Calculated properties

The (1 0 1) face of Nb3CuO8 (P2_1/c, #14) was studied in HSE06, as a correction to r2SCAN+rVV10, where its IP (HSE06) equals 6.52 eV and its electron affinity (EA) from the HSE06 hybrid functional equals 4.77 eV. Within r2SCAN, ScIn (P4/mmm) is found to have a bulk modulus of 72 GPa. GaTi15O32 (P-4m2) was studied in PBEsol, where its atomic volume equals 11.3 Å³/atom. Within r2SCAN+U, NiZn2SeO6 (C2/c, #15) is found to have a shear modulus μ of 60 GPa and a Young's modulus of 160 GPa. Zn4Cd4Mg8OS15 (Cm, #8) was studied in r2SCANh, where its calculated bandgap equals 3.13 eV. Within HSE06, TaTi8AlCa10Si10O50 (P-1, #2) is found to have a calculated Eg^SOC of 4.54 eV. Within r2SCAN+rVV10, the (11-23) face of Al3ReY2 (R-3m, #166) is found to have an electron work function of 3.75 eV. Within r2SCAN+rVV10, Re2ScO6 (P2_1/c, #14) is found to have a density ρ of 8.57 g cm⁻³, a signed distance to the hull of all other phases (positive above) of 2 meV/atom, an atomisation energy per atom of 6.47 eV/atom and a density of states at the Fermi energy of 0.33 per eV per atom. Ge3TeSe2 (P3m1, #156) was studied in r2SCAN+rVV10, where its enthalpy of formation equals -0.13 eV/atom. Within r2SCAN, Hf3SnO8 (P2) is found to have an enthalpy of formation of -3.29 eV/atom. Within HSE06, Al2ZnGeN4 (Pmn2_1, #31) is found to have a calculated minimum direct band gap of 4.44 eV, a calculated Eg^SOC of 4.44 eV, a density ρ of 4.74 g cm⁻³ and a signed distance to the hull of all other phases (positive above) of -2 meV/atom. Within r2SCAN+rVV10, MnRhAl2 (I4/mmm) is found to have an enthalpy of formation of -0.69 eV/atom. Within r2SCAN, the point defect v_O (q = 0) in W3O8 (Cmmm, #65) (O-rich) is found to have a formation enthalpy of 4.57 eV. Within PBEsol, PdSn3 (Cmce) is found to have an atomic volume of 22.4 Å³/atom. Measurements on it find a volume of 22.45 Å³/atom (diffraction). Within r2SCAN+D4, Li4OI2 (I4/mmm, #139) is found to have a density ρ of 3.80 g cm⁻³ and a signed distance to the hull of all other phases (positive above) of 29 meV/atom. Co3B (tricobalt boride) (Pnma, #62) was studied in r2SCAN, where its largest atom-resolved magnetic moment equals 1.53 μ_B, its saturation magnetic polarisation Js equals 1.34 T, its absolute DOS spin polarization at EF equals 62 % and its magnetic energy difference ΔE = E_other − EFM (lowest-energy other order) equals 106 meV per magnetic atom. When it is measured, the ordered moment is 1.116 μB (for Co, saturation magnetization) and the saturation moment per atom is 0.84 μB (printed per 3d atom). The (10-10) face of Al2Co3Si (P-3m1, #164) was studied in r2SCAN, where its surface energy γ equals 2.38 J m⁻². Cr7PtMn16O32 (P-1, #2) was studied in HSE06, where its density ρ equals 5.27 g cm⁻³ and its signed distance to the hull of all other phases (positive above) equals 36 meV/atom. The (3 1 -2) face of Pt4La5 (C2/m, #12) was studied in r2SCAN, where its electron work function equals 3.05 eV. Within PBEsol, eta-Hf3N2 (R-3m, #166) (compare: mixture) is found to have an electronic band gap from the PBE functional revised for solids (PBEsol) of 0.00 eV. Ga2Mn (P-1, #2) was studied in r2SCAN, where its density ρ equals 7.09 g cm⁻³, its signed distance to the hull of all other phases (positive above) equals 83 meV/atom, its atomisation energy per atom equals 3.06 eV/atom and its density of states at the Fermi energy equals 0.46 per eV per atom. The (0 1 0) face of double perovskite tricalcium tungstate was studied in r2SCAN, where its E_vac − E_VBM equals 6.03 eV. Ba2ZnAs2 (Ibam) was studied in HSE06, where its calculated minimum direct band gap equals 1.33 eV. Cu3Ta4 (P6/mmm, #191) was studied in r2SCAN, where its enthalpy of formation equals 0.02 eV/atom. Ti3Mg (Pm-3m, #221) was studied in HSE06, where its calculated bandgap equals 0.00 eV. Within r2SCAN, Be2GeSiAs4 (I-4, #82) is found to have a density ρ of 4.49 g cm⁻³, a signed distance to the hull of all other phases (positive above) of 0 meV/atom and an atomisation energy per atom of 3.72 eV/atom. V3TiC (Pnma, #62) (compare: elements) was studied in LDA, where its calculated Kohn–Sham gap in the local-density approximation (LDA) equals 0.00 eV. Within r2SCAN, Zn2K2O3 (P2_1/c, #14) is found to have a calculated bandgap of 2.03 eV. The (112) surface of GaAlP2 (P-4m2) was studied in r2SCAN+rVV10, where its E_vac − E_VBM equals 5.78 eV. Ba2Sb2O7 (Imma) was studied in r2SCAN, where its net magnetization equals 0.00 μB/atom. Within optB86b-vdW, NiTe (nickel(II) telluride) (R-3m, #166) is found to have an enthalpy of formation of -0.16 eV/atom. In the lab, NiTe (P63/mmc) shows a formation enthalpy of -0.197 eV/atom (298 K). Within r2SCAN, a dilute Cu solute in HfZr2N3 (P-3m1) is found to have a solution energy of Cu relative to its pure element of 0.89 eV, a solution energy of Cu at the solubility limit of 0.89 eV, a volume change per Cu solute atom of -0.6 Å3 and a ΔH_sol(saturation) − ΔH_sol(elemental reference) of 0.00 eV.